Simulation summary

Task: estimate the SCAN result for cyanospinel potassium tetracyanocadmate.
Answer: lattice constant a 12.804 Å
As measured, it has a = 12.87 Å (H1_1 (spinel type), diffraction).

Task: estimate the r2SCAN+rVV10 result for Heusler InTiPd₂.
Answer: lattice constant a 6.376 Å
Measurements on it find a = 6.365 Å.